Simulation summary

PET-OMAD-S (machine-learned potential) gives Ba2BiTaO6 (Pmm2, #25) a volume of 17 A^3/atom.
GGA-PBE predicts that AuCdSn2 (P-6m2, #187) (+1.2% [11-20] uniaxial strain) has a volume of 26 A^3/atom.
MEAM (force field) gives Fe3Co4Ni (Amm2, #38) a volume of 11 A^3/atom.
GGA-PBEsol gives MgCu2GeTe4 (I-4, #82) a volume of 28 A^3/atom.
PET-OMat-S+D3(BJ) (machine-learned potential) predicts that beta-CrPO4 (Cmcm, #63) (remark: not the ground state) has a volume of 11 A^3/atom. Experiment gives CrPO4 (Imma) a volume of 11.74 Å³/atom (diffraction).
PET-OMat-S (machine-learned potential) gives InCrV2O8 (C2/m, #12) a volume of 13 A^3/atom.
GGA-PBE predicts that Nb6AsP5 (C2, #5) (+3% [100] uniaxial strain) has a volume of 17 A^3/atom.
GFN1-xTB (tight binding) gives NbWMoS6 (Cm, #8) (ε_biax = -1.5% in the (010) plane) a volume of 16 A^3/atom.
r²SCAN predicts that ordered SrPd2AsSb0.5P0.5 (P4mm, #99) has a volume of 20 A^3/atom.
LDA predicts that AlBN2 (P-62m) has a volume of 11 A^3/atom.
GGA-PBEsol gives Mn3Ni3AsP2 (P-6) a volume of 11 A^3/atom.
PBE+D3(BJ) gives Se (Pbam) a volume of 22 A^3/atom. When Se (P21/c) is measured, the volume is 28.47 Å³/atom (173 K, diffraction).
GGA-PBE predicts that LaScS2Cl2 (R3m) (at 6 GPa) has a volume of 22 A^3/atom.
rigid-ion Morse (force field) gives MnTiO3-I (-1% [0001] uniaxial strain) a volume of 11 A^3/atom. As measured, unstrained MnTiO3 (R-3) has a volume of 10.89 Å³/atom (diffraction).
GGA-PBE predicts that CuRhP (P-62m) has a volume of 13 A^3/atom.
rev-vdW-DF2 gives ordered HfS0.25Se1.75 (P3m1, #156) a volume of 25 A^3/atom.